Calculated properties

When GeLi2PbS3Se (space group Cc) is calculated with N12-SX, the computed band gap is 3.0 eV.
When Ta2MnFeIr2Al2 (space group P-4m2) is calculated with DFT-HSE06, the computed band gap is 0.0 eV.
When S8Sn2WZr (space group C2/m) is calculated with DFT-HSE06, the computed band gap is 0.0 eV.
When AsBiP4Y6 (space group C2/m) (uniaxially strained by -0.8% along [001]) is calculated with mBEEF, the computed band gap is 0.0 eV.
We ran HSE12 on MgS3Se2Zn4 (space group R3m) and found that its computed band gap is 2.9 eV.
We ran GW (G0W0@r2SCAN) on C8H7NO2 (space group P21) (at 1 GPa) and found that its computed band gap is 4.5 eV.
We ran HSE12s on Ag2AuSn4 (space group C2/m) (biaxial ε_∥ = +3%, (001) plane) and found that its computed band gap is 0.0 eV.
We ran HSE12s on N2OTi3 (space group C2/m) and found that its computed band gap is 0.0 eV.
When CdF6Ir (space group R-3) is calculated with DFT (LDA), the computed band gap is 0.0 eV.
When Al5AsGa3P7 (space group R3m) (biaxial ε_∥ = +1.5%, (0001) plane) is calculated with DFT-HSE06, the computed band gap is 2.2 eV.
When CrHf2Mn (space group Fm-3m) (uniaxially strained by -1% along [111]) is calculated with DFT-HSE06, the computed band gap is 0.0 eV.
We ran mBEEF on C2H6N10S2 (space group P-1) (at p = 6 GPa) and found that its computed band gap is 2.0 eV.
We ran DFT-r2SCAN on AgCu5P (space group P4/mmm) (+2.4% biaxial strain in the (100) plane) and found that its computed band gap is 0.0 eV.
We ran DFT-HSE06 on CdTe (space group P4_2/mnm) (+3.38% shear deformation between [001] and [110]) and found that its computed band gap is 1.6 eV. Experimentally, unstrained CdTe (sphalerite, F-43m) has a band gap of 1.5 eV (at Γ).
We ran v2-sregTM on MoP (space group P-6m2) (+1.2% shear deformation between [11-20] and [0001]) and found that its computed band gap is 0.0 eV. In the lab, unstrained MoP (P-6m2) shows a band gap of 0 eV (a metal, no gap).
When C20H17N3O3 (space group P1) (at p = 0.5 GPa) is calculated with HSE06+D3(BJ), the computed band gap is 4.1 eV.
We ran r2SCAN+rVV10 on ordered PtIn0.2Al0.8 (space group P4/mmm) and found that its computed band gap is 0.0 eV.
When WMoS4 (space group Amm2) is calculated with DD-RSH-CAM, the computed band gap is 1.6 eV. As measured, WMoS4 (alloy, P63/mmc) has a band gap of 1.4 eV (photoluminescence at ambient conditions).
When Cd5HgS3Te3 (space group Cm) (biaxial ε_∥ = +1.6%, (001) plane) is calculated with LAK, the computed band gap is 0.9 eV.
We ran DFT-r2SCAN on B-type O3Y2 (biaxial ε_∥ = +3%, (010) plane) and found that its computed band gap is 4.4 eV. When unstrained O3Y2 (cubic, Ia-3) is measured, the band gap is 5.6 eV.
When AgAlSc4Se8 (space group P-42m) (uniaxially strained by +2.4% along [100]) is calculated with DFT (LDA), the computed band gap is 1.6 eV.
When TiReSTe3 (space group P3m1) is calculated with DFT (LDA), the computed band gap is 0.0 eV.
We ran DFT-PBEsol on CGe5Si4 (space group Imm2) and found that its computed band gap is 0.0 eV.
We ran vdW-DF2 on Co6GeNi (space group P-6m2) (biaxial ε_∥ = -0.75%, (0001) plane) and found that its computed band gap is 0.0 eV.
When AuBiOSe (space group P4/nmm) is calculated with HSE12, the computed band gap is 0.9 eV.
We ran r2SCAN+D3(BJ) on triclinic NbS3 (+1.5% shear deformation between [100] and [010]) and found that its computed band gap is 0.5 eV. In experiments on unstrained NbS3 (P-1), the band gap is 1.0 eV (photoconduction edge).
We ran r2SCAN0 on C8H6O4S2W (space group P-1) and found that its computed band gap is 3.5 eV.
We ran DFT-HSE06 on tetragonal CaO3Ti (uniaxially strained by +2.4% along [100]) and found that its computed band gap is 3.7 eV. Experiment gives CaO3Ti (Pnma) a band gap of 3.4 eV (n-type).
When Cu2O2ScSe2Y (space group P4mm) is calculated with LAK, the computed band gap is 1.5 eV.
We ran RS-DDH on GeN8Si4Sn (space group I-4) and found that its computed band gap is 4.5 eV.
When LaRu12 (space group I4/mmm) (on the lattice of LaFe12) is calculated with DFT-r2SCAN, the computed band gap is 0.0 eV.
When Fe3Pd4 (space group C2/m) is calculated with DFT-PBEsol, the computed band gap is 0.0 eV.